Simulation summary

With BEEF-vdW, we obtain for Ni3Cd intermetallic (I4/mmm) (ferromagnetically ordered) a net magnetization of 0.22 Bohr magnetons per atom. Calculations on TiVO3 (titanium vanadium oxide) (Pm-3m) with PBEsol+U (remark: not the ground state) yield a net magnetization of 0.60 Bohr magnetons per atom. Calculations on D03 Fe3Ge (uniaxially strained by +0.5% along [111]) with DFT (PBEsol) yield a net magnetization of 1.28 Bohr magnetons per atom. Experiment gives unstrained Fe3Ge (Fm-3m) a saturation moment per atom of 1.323 μB (saturation magnetisation). With r2SCAN meta-GGA, we obtain for Ag2MnSb2Se6 (C2/m) (lattice parameters set to Ag2Sb2MnS6 values) a net magnetization of 0.38 Bohr magnetons per atom.